Simulation summary

Fe₃SO₆ [No. 146] was studied in r2SCAN, where its atomic volume equals 11.9 Å^3/atom. rutile manganous fluoride was studied in CHGNet 0.3.0 (machine-learned potential), where its atomic volume equals 13.7 Å^3/atom. In the lab, it shows a volume of 13.11 Å³/atom (diffraction). NiCo₃Si₈ [No. 166] (at 4 GPa) was studied in PET-MAD-S 1.6 (machine-learned potential), where its atomic volume equals 12.3 Å^3/atom. niobium(IV) oxide [No. 61] (+1% biaxial strain in the (001) plane) was studied in MACE-MPA-0 (machine-learned potential), where its atomic volume equals 11.4 Å^3/atom. Experimentally, unstrained NbO2 (I41/a) has a volume of 11.59 Å³/atom (diffraction). Within LDA, dipotassium monosulfide [No. 194] is found to have an atomic volume of 25.7 Å^3/atom. As measured, K2S (Fm-3m) has a volume of 33.65 Å³/atom (diffraction). Within MACE-MPA-0 (machine-learned potential), Y₄InN₅ [No. 166] is found to have an atomic volume of 14.5 Å^3/atom. Al₂PSb [No. 115] (-2.4% uniaxial strain along [100]) was studied in rev-vdW-DF2, where its atomic volume equals 24.8 Å^3/atom. Within PBE, CoCuAl [No. 6] (at 2.5 GPa) is found to have an atomic volume of 12.2 Å^3/atom. Within PET-OMat-S (machine-learned potential), LiBiGe2O6 [P4/mmm] is found to have an atomic volume of 10.9 Å^3/atom. Within PBE, fcc copper is found to have an atomic volume of 11.9 Å^3/atom. Experiment gives it a volume of 11.50 Å³/atom (diffraction). Within PET-OMat-S (machine-learned potential), In₃P₂Sb [No. 44] is found to have an atomic volume of 29.5 Å^3/atom. Within PBE, Hf₄CNS₂ [No. 162] is found to have an atomic volume of 14.7 Å^3/atom.